Simulation summary

With GGA-PBEsol, we obtain for HfNiCuAl (Imm2, no. 44) a cell volume per atom of 14.0 Å3/atom. With PET-OMat-S (machine-learned potential), we obtain for YGaN2 (R3m) a cell volume per atom of 15.1 Å3/atom. With GGA-PBEsol, we obtain for SnSbAsO<sub>6</sub> (P312, no. 149) a cell volume per atom of 13.3 Å3/atom. With HSE06+D3(BJ), we obtain for In<sub>3</sub>AlTe<sub>6</sub> (Cm, no. 8) a cell volume per atom of 30.6 Å3/atom. With HSEsol, we obtain for BaPtZn2Ge (I4mm) a cell volume per atom of 20.7 Å3/atom. Calculations on TaNbAg<sub>3</sub> (Cmcm, no. 63) with PET-OMAD-S (machine-learned potential) yield a cell volume per atom of 16.8 Å3/atom. With r²SCAN, we obtain for Pt<sub>2</sub>Al<sub>3</sub> (P-3m1, no. 164) a cell volume per atom of 15.9 Å3/atom. With HSE, we obtain for NiAs-type IrSn (at 6 GPa) a cell volume per atom of 18.6 Å3/atom. When IrSn (P63/mmc) at ambient pressure is measured, the volume is 19.05 Å³/atom (diffraction). With GGA-PBEsol, we obtain for hexagonal delafossite ScCuO<sub>2</sub> (-1% uniaxial strain along [1-100]) a cell volume per atom of 12.5 Å3/atom. When unstrained ScCuO2 (P63/mmc) is measured, the volume is 12.77 Å³/atom (50 K, diffraction). Calculations on NiZnGa (Imma, no. 74) with PET-OMat-S (machine-learned potential) yield a cell volume per atom of 15.3 Å3/atom. With HSE, we obtain for GaAlB2N4 (Amm2) (-1.5% biaxial strain in the (001) plane) a cell volume per atom of 8.0 Å3/atom. With MACE-MPA-0 (machine-learned potential), we obtain for Pb<sub>3</sub>C<sub>2</sub>Ge (Imm2, no. 44) a cell volume per atom of 22.3 Å3/atom. Calculations on MgSbO<sub>2</sub>F (P2<sub>1</sub>/m, no. 11) with rVV10 yield a cell volume per atom of 13.9 Å3/atom. Calculations on CoNiCuGa<sub>2</sub> (P3m1, no. 156) with DFT-LDA yield a cell volume per atom of 12.6 Å3/atom. Calculations on La<sub>2</sub>CuSi (Pmm2, no. 25) with GGA-PBEsol yield a cell volume per atom of 22.8 Å3/atom. Calculations on In<sub>3</sub>Al<sub>2</sub>P<sub>2</sub>As<sub>3</sub> (R3m, no. 160) with r²SCAN yield a cell volume per atom of 25.1 Å3/atom. With WC, we obtain for Al<sub>3</sub>P<sub>2</sub>Sb (I-4m2, no. 119) a cell volume per atom of 23.1 Å3/atom. Calculations on Rh<sub>6</sub>CuNiAl<sub>4</sub> (I4/mmm, no. 139) (-0.75% biaxial strain in the (100) plane) with GGA-PBEsol yield a cell volume per atom of 12.8 Å3/atom. Calculations on Ca3Ag2 (Immm) with MS0 yield a cell volume per atom of 29.7 Å3/atom. Calculations on Ti<sub>4</sub>Cd<sub>3</sub> (P6/mmm, no. 191) with GGA-PBEsol yield a cell volume per atom of 18.0 Å3/atom. With r²SCAN, we obtain for Mo4Al (I4/m) a cell volume per atom of 15.4 Å3/atom. With AM05, we obtain for NaCl-type strontium monoxide (at 8 GPa) a cell volume per atom of 15.7 Å3/atom. When SrO (Fm-3m) at ambient pressure is measured, the volume is 17.18 Å³/atom (diffraction). Calculations on BiGaSeO<sub>6</sub> (P312, no. 149) with r²SCAN yield a cell volume per atom of 12.0 Å3/atom. Calculations on Ga<sub>2</sub>AlBSb<sub>4</sub> (P3m1, no. 156) with GGA-PBEsol yield a cell volume per atom of 25.9 Å3/atom. Calculations on Ba2CaNbSe6 (C2/m) with GGA-PBEsol yield a cell volume per atom of 27.9 Å3/atom. Calculations on Cs2Na3LiAsP (Pm) with HSE yield a cell volume per atom of 31.4 Å3/atom. Calculations on Sr<sub>2</sub>TlInBr<sub>2</sub>Cl<sub>4</sub> (P1, no. 1) with MACE-MPA-0 (machine-learned potential) yield a cell volume per atom of 36.8 Å3/atom. Calculations on Ti<sub>8</sub>Mo<sub>2</sub>NiPt (I4/mmm, no. 139) (-1.5% biaxial strain in the (100) plane) with GGA-PBEsol yield a cell volume per atom of 15.1 Å3/atom. Calculations on Mg<sub>2</sub>Hf<sub>2</sub>GeO<sub>8</sub> (C2, no. 5) with r²SCAN yield a cell volume per atom of 11.9 Å3/atom. With rVV10, we obtain for InSeH (P-1, no. 2) a cell volume per atom of 23.9 Å3/atom. With SCAN, we obtain for ZrAuInSn (Pmmm) a cell volume per atom of 20.5 Å3/atom. Calculations on ThSi2-type yttrium disilicide (I4<sub>1</sub>/amd, no. 141) (+3% biaxial strain in the (110) plane) with optB88-vdW yield a cell volume per atom of 20.3 Å3/atom. Experimentally, unstrained YSi2 (P6/mmm) has a volume of 17.53 Å³/atom (diffraction).